CuMgVO4(OH) in P212121 was studied in r2SCAN meta-GGA, where its formation energy equals -2.00 eV per atom.
Within r2SCAN meta-GGA, monoclinic FeMnSi₂ in P2₁ is found to have a formation energy of -0.29 eV per atom.
orthorhombic Cs₄Pt in Cmcm was studied in r2SCAN meta-GGA, where its formation energy equals -0.06 eV per atom.
Experiment gives Ca2Si (Pnma) a formation enthalpy of -168 kJ/mol (powder, 298 K, Knudsen effusion mass spectrometry and microbalance). Ca2Si in P63/mmc was studied in HSE06+D3, where its formation energy equals 0.01 eV per atom.
tetragonal Fe₂Ga₅Zn in P4₂/m was studied in r2SCAN meta-GGA, where its formation energy equals -0.06 eV per atom.
Within r2SCAN meta-GGA, MgIrB4 in Pbam is found to have a formation energy of -0.25 eV per atom.
tetragonal Co₂Ni₂Pt in I4/mmm was studied in r2SCAN meta-GGA, where its formation energy equals -0.01 eV per atom.
rhombohedral SbSn₂Te₂ in R3m was studied in r2SCAN meta-GGA, where its formation energy equals -0.20 eV per atom.
monoclinic HfS₅Sc₂ in C2/m was studied in r2SCAN+rVV10, where its formation energy equals -2.04 eV per atom.
rhombohedral Ba₂O₆SnW in R3 was studied in r2SCAN meta-GGA, where its formation energy equals -2.51 eV per atom.
monoclinic Al₂Ba₃Sb₄ in C2/m was studied in HSE06 hybrid DFT, where its formation energy equals -0.87 eV per atom.
rhombohedral Al₃As₅SiZn in R3m was studied in r2SCAN meta-GGA, where its formation energy equals -0.41 eV per atom.
tetragonal ordered CdSe₀.₅S₀.₅ in I4̄2d was studied in HSE06 hybrid DFT, where its formation energy equals -0.76 eV per atom.
Within r2SCAN meta-GGA, monoclinic InGaO3 in C2/m is found to have a formation energy of -1.97 eV per atom.
monoclinic SiTe₅Y₅ in C2/m was studied in r2SCAN+rVV10, where its formation energy equals -1.56 eV per atom.
In the lab, As2Te3 (monoclinic, C2/m) shows a formation enthalpy of -37.7 kJ/mol (298.15 K). Within HSE06+D3, orthorhombic arsenic telluride (As₂Te₃) in Pnma is found to have a formation energy of 0.05 eV per atom.
trigonal Ag₄S₅ in P3m1 (no spin) was studied in r2SCAN+rVV10, where its formation energy equals 0.25 eV per atom.
Experiment gives PbF2 (Fm-3m) a formation enthalpy of -675.99 kJ/mol (beta, 298.15 K). Within r2SCAN meta-GGA, cubic lead fluoride (PbF₂) in Fm3̄m is found to have a formation energy of -2.56 eV per atom.
Within HSE06 hybrid DFT, calcite-type iron borate in R3̄c is found to have a formation energy of -2.12 eV per atom.
orthorhombic Cs₃NO₃W in P2₁2₁2₁ was studied in r2SCAN meta-GGA, where its formation energy equals -1.80 eV per atom.
Within r2SCAN meta-GGA, K3Sr2P in P4/nmm is found to have a formation energy of -0.39 eV per atom.
trigonal GeLi₃Rh₂ in P3̄m1 was studied in r2SCAN meta-GGA, where its formation energy equals -0.39 eV per atom.
Sm4Si2O7Se3 in I41/amd was studied in r2SCANh, where its formation energy equals -3.15 eV per atom.
Within r2SCAN+rVV10, cubic Li₃S₄V in P4̄3m is found to have a formation energy of -1.23 eV per atom.